Simulation summary

Formula, Space group, System, measured, Functional, Remark, Highest zone-center phonon [cm-1]
tetragonal Al₂CuPt, #99, -, -, EAM (force field), doubtful: it relaxed to a cell whose proportions differ from the given one's by over 8%; without LO-TO splitting, 294
orthorhombic Co₅FeMnPt, #47, -, -, SevenNet-0 (machine-learned potential), without LO-TO splitting, 214
CsCl-type CdSr, -, -, -, PBE+D3, without LO-TO splitting, 97
orthorhombic SiSe2, Ibam, +1.5% biaxial strain in the (001) plane, "unstrained SiSe2 (bulk chain structure of edge-sharing tetrahedra, Ibam): highest zone-centre phonon = 515 cm⁻¹ (Raman)", r2SCAN+D3(BJ), without LO-TO splitting, 508
trigonal AlGa₂N₃, #156, biaxially strained by +1.5% in the (0001) plane, -, GGA-PBEsol, without LO-TO splitting, 734
monoclinic BeGa₂O₄, #11, -, -, PET-OMat-S+D3(BJ) (machine-learned potential), without LO-TO splitting, 831
LaCeH6, R-3m, -, -, PET-OMat-S (machine-learned potential), without LO-TO splitting, 1025
rhombohedral zinc tin nitride, #160, in the ZnGeN₂ lattice, -, GGA-PBEsol, without LO-TO splitting, 728
tetragonal O₆RbScTa₂, #121, -, -, MACE-MPA-0 (machine-learned potential), without LO-TO splitting, 702
orthorhombic Mg₇S₃Se₂Te₂, #44, -, -, SevenNet-l3i5 (machine-learned potential), without LO-TO splitting, 342
tetragonal As₃Ga₂In, #119, biaxially strained by +0.8% in the (001) plane, -, RPBE, without LO-TO splitting, 236
HfZr2CN2, P3m1, -, -, MACE-MPA-0 (machine-learned potential), without LO-TO splitting, 517
hexagonal WC, P-6m2, -1% biaxial strain in the (0001) plane, -, PET-OMat-S (machine-learned potential), without LO-TO splitting, 624
rhombohedral CdCu₄S₅, #160, -, -, PET-OMAD-S (machine-learned potential), without LO-TO splitting, 327
rhombohedral Cs₂F₃GaI₃Tl, #160, -, -, PET-MAD-S 1.6 (machine-learned potential), without LO-TO splitting, 353
trigonal Al₃As₂P, #156, -, -, GGA-PBEsol, without LO-TO splitting, 426